When monoclinic Ni2Cu5 (space group C2/m, monoclinic) is calculated with PET-OMat-S (machine-learned potential) (remark: without LO-TO splitting), the highest Γ-point phonon frequency is 266 1/cm.
When the (110) surface of Sc3In2N5 (space group I4/mmm) (6.9 Å film) is calculated with PET-MAD-S 1.6 (machine-learned potential), the surface energy γ is 1.18 J/m2.
When TiIrO4 (space group P21/c) is calculated with DFT-PBEsol, the average DOS within approximately ±0.4 eV of the Fermi level is 0.380 states/eV per atom.
We ran DFT-PBEsol on the neutral V_N defect (site 2 of 3) in rhombohedral ordered Hf0.2Ti0.8N (space group R-3m, rhombohedral) (40-atom cell, from the pure elements) and found that its formation enthalpy is 2.88 eV.
When the Zr_Y defect in monoclinic Y2Sc3N5 (space group C2/m, monoclinic) (25% Zr) is calculated with DFT-PBEsol, the a is 10.27 Å, the lattice parameter b is 4.610 Å, the lattice parameter c is 7.261 Å, the ⟨d_NN⟩ (dopant site, 6-fold coordination) is 2.251 Å and the relative change in volume per atom is -2.391 %.
We ran DFT-PBEsol on the (100) facet of orthorhombic W2FeB2 (space group Immm, orthorhombic) (11.1 Å film) (remark: doubtful) and found that its average DOS within approximately ±0.2 eV of the Fermi level is 0.750 states/eV per atom.
When YZn (Pm-3m) is measured, the volume is 22.90 Å³/atom (diffraction). When B2 YZn (space group Pm-3m, cubic) is calculated with revPBE, the volume is 23.4 A^3/atom.
We ran DFT-PBEsol on the neutral V_Co defect (site 3 of 4) in trigonal TiTa2NbCo8 (space group P3m1, trigonal) (36-atom cell) and found that its average DOS within approximately ±0.4 eV of the Fermi level is 1.399 states/eV per atom, its near-E_F spin polarization is -5.68 % and its largest local spin magnetic moment μ_spin is 0.840 μ_B.
When AgNbO3 (Pbcm) is measured, the volume is 12.15 Å³/atom (292 K, diffraction). We ran DFT-PBEsol on rhombohedral silver metaniobate (AgNbO3) (space group R-3c, rhombohedral) and found that its volume is 12.9 A^3/atom.
We ran DFT-PBEsol on the (10-10) facet of 2H-gallium monoarsenide (3.5 Å film) and found that its mean distance to the closest neighbouring atom is 2.424 Å, its slab thickness between the outermost nuclei is 1.837 Å and its minimum distance between any two atoms is 2.424 Å.
We ran SCAN on a nanosheet of rhombohedral PbHgTe2 (space group R3m, rhombohedral) (1 layer) (remark: doubtful: it includes the strain energy of another functional's geometry) and found that its E_f is -0.11 eV per atom.
When cubic La4Pt4Bi3Sb (space group P-43m, cubic) is calculated with DFT (r2SCAN), the Hill shear modulus is 33.61 GPa, the E_VRH is 89.23 GPa, the largest normal-mode wavenumber at the simulation cell's Brillouin-zone center is 157.1 1/cm, the mixing enthalpy with respect to F-43m LaPtBi and F-43m LaPtSb is 0.023 meV per atom, the ν_H is 0.328 and the aggregate compressional wave velocity V_P is 3.538 km/s.
We ran HSE06@PBE on monoclinic Sr2AlGaSi2H2 (space group Pm, monoclinic) and found that its computed E_g is 0.93 eV.
We ran DFT-PBEsol on B2PN (space group P-4m2) and found that its computed E_g is 0.36 eV.
When the (001) facet of pyrite-type platinum diphosphide (8.5 Å film) is calculated with RPBE (remark: doubtful: it includes the strain energy of another functional's geometry), the surface energy γ is 1.30 J/m2.
When the (100) facet of tetragonal Si3GeSn2 (space group I-4m2, tetragonal) (8.3 Å film, hydrogen-capped) is calculated with MACE-MPA-0 (machine-learned potential), the surface formation energy with respect to the bulk and H2 molecules is 0.200 J/m2.